Computed values

According to GGA-PBE, ordered Si₀.₅Sn₀.₅ (space group R3̄m) has a cell volume per atom of 28 A^3/atom. At the GGA-PBE level, silicon carbide (SiC) (space group P3m1) shows a cell volume per atom of 11 A^3/atom. Experimentally, SiC (24-layer polytype, R3m) has a volume of 10.37 Å³/atom (diffraction). According to rigid-ion Morse (force field), Ba₃O₈SrZr₂ (space group Amm2) has a cell volume per atom of 17 A^3/atom. At the PET-OMat-S (machine-learned potential) level, Al₂As₂Ga₃PSb₂ (space group Cm) shows a cell volume per atom of 25 A^3/atom. At the PET-MAD-S 1.6 (machine-learned potential) level, gamma-Ge₂N₄Si shows a cell volume per atom of 9 A^3/atom. According to GGA-PBEsol, Nb₃Zr (space group Cmmm) has a cell volume per atom of 18 A^3/atom. According to GGA-PBEsol, In4SbPAs2 (space group Pm) has a cell volume per atom of 29 A^3/atom. At the GFN1-xTB (tight binding) level, Ga4PAs3 (space group Amm2) shows a cell volume per atom of 24 A^3/atom.